Crystal	Symmetry	Case	Method	Remark	Result	lab value
CuInSSe	Cc	(010) surface, 8.1 Å film	MACE-MPA-0+D3(BJ) (machine-learned potential)	-	surface energy 0.60 J/m2	-
PtSSe	C2/m	free-standing 2D crystal, 1 layer	rev-vdW-DF2	-	cleavage energy 0.38 J/m2	-
2H-WSSe	P63mc	free-standing 2D crystal, 2 layers	DFT-HSE06	doubtful	electron affinity 4.58 eV	-
Ti2N2O	Cmc21	-	DFT-PBE	-	lattice constant a 10.09 Å; lattice constant b 6.051 Å; lattice constant c 5.463 Å; density 2.784 g/cm³; mean distance to the nearest neighbour 1.857 Å; shortest distance between two atoms 1.824 Å	-
In2O3	C2/m	(100) surface, 12.9 Å film	DFT-PBE	-	mean distance to the nearest neighbour 2.090 Å; distance between the film's outermost nuclei 10.84 Å; shortest distance between two atoms 2.064 Å	-
Sn3GeTe4Se4	-	free-standing 2D crystal	DFT-PBE	-	calculated band gap 0.00 eV	-
orthorhombic indium monosulfide (001)	Pnnm	3.9 Å film	DFT-PBEsol	-	calculated band gap 1.41 eV	bulk InS (Pnnm): band gap = 1.9 eV (single crystal, 300 K, optical measurements)
SnSiGe4N8	Pm	-	DFT (LDA)	-	mean electron mass 0.31 m_e	-
InGa6As2Sb5	R3m	-	PET-OMAD-S (machine-learned potential)	-	bulk modulus 51 GPa	-
CrNbC2	-	(11-20) film, about 7 Å thick (on the ordered crystal's own axes), with Al for the outermost Cr	DFT-r2SCAN	doubtful	calculated band gap 0.00 eV	-
AuAgI2 (11-20)	R3m	6.8 Å film	PET-MAD-S 1.6 (machine-learned potential)	doubtful: the cells may differ in a second way, such as a distortion that only some of them made, so their differences needn't come from the stated change	surface energy -0.03 J/m2	-
Li2AgAl (110)	F-43m	6.6 Å film	DFT-PBEsol	-	work function 3.78 eV	-